Calculated properties

According to PET-MAD-S 1.6 (machine-learned potential), SiSn (Pmma) (-0.75% equibiaxial strain in (001)) has a volume of 26.8 Å³ per atom.
At the DFT-PBE level, Al$_{4}$P$_{2}$AsSb (Cm) shows a volume of 23.7 Å³ per atom.
According to DFT (LDA), hcp Hf (P63/mmc) has a volume of 20.7 Å³ per atom. Experimentally, it has a volume of 22.35 Å³/atom (diffraction).
At the DFT (LDA) level, Fe3Al (Fm-3m) (at 10 GPa) shows a volume of 10.5 Å³ per atom.
According to DFT-PBEsol, matlockite (PbFCl) (P4/nmm) (-2.25% biaxial strain in the (001) plane) has a volume of 19.5 Å³ per atom. Measurements on unstrained PbFCl (P4/nmm) find a volume of 20.32 Å³/atom (diffraction).
According to DFT-PBEsol, Nb2TiMoO8 (Pmmm) has a volume of 11.2 Å³ per atom.
At the DFT-PBE level, chalcopyrite ZnSiAs$_{2}$ shows a volume of 22.3 Å³ per atom.
According to GFN1-xTB (tight binding), SiGe$_{7}$ (P3m1) (-4.5% [0001] uniaxial strain) has a volume of 23.5 Å³ per atom.